Simulation summary

Crystal, Space group, Case, experimental value, Functional, Remark, Computed band gap [eV]
AlGaCO, R3m, 1 + 1 superlattice, -, HSE06, -, 0.00
AlGaB4N6, Pm, 1 + 1 superlattice, -, vdW-DF-C09, -, 2.82
gallium monosulfide (GaS), -, "isolated sheet, bilayer, 180° twist, S on top of Ga", -, HSE06@PBE, -, 2.82
molybdenum(IV) selenide (MoSe2), -, "isolated sheet, double layer, 180° relative rotation, Se facing a hollow of the other layer", -, PBE, -, 1.19
Bi2SeTe2, -, isolated sheet, -, PBE+D3(BJ), -, 1.11
BiSbSTe2, -, "isolated sheet, bilayer, 0° twist, Te atop S", -, PBE+D3(BJ), -, 0.34
Fe-Mo-Co-Pt compound FeMoCo3Pt3, "P-4m2, no. 115", 1/1 superlattice, -, r2SCAN, -, 0.00
cesium calcium yttrium telluride (CsCaYTe3), "Cmcm, no. 63", -, -, PBE, -, 1.46
ordered PbHf0.5Zr0.5O3, "P4mm, no. 99", 1/1 superlattice, -, WC, -, 2.12
ordered In0.5Ga0.5S, -, "isolated sheet, double layer, 180° relative rotation, S facing a hollow of the other layer", -, HSE06@PBE, -, 2.19
molybdenum(IV) telluride (MoTe2), -, "isolated sheet, 180°-twisted bilayer, Te-on-Te stacking", -, HSE06, -, 1.61
lanthanum scandium tantalum oxide (LaScTa2O8), "Cm, no. 8", -, -, PBE, -, 3.44
ordered Mg0.5Cd0.25Zn0.25Se0.5S0.5, "C2/m, no. 12", 2/2 superlattice, -, revPBE, -, 0.69
2H-metallic silver, -, -, "Ag (Fm-3m): band gap = 0 eV (a metal, no gap)", LDA, -, 0.00
niobium molybdenum sulfide (NbMoS4), "Cm, no. 8", -, -, GFN1-xTB (tight binding), doubtful: it relaxed to a cell whose proportions differ from the given one's by over 8%, 0.00
VNbCN, Pm, -, -, LDA, -, 0.00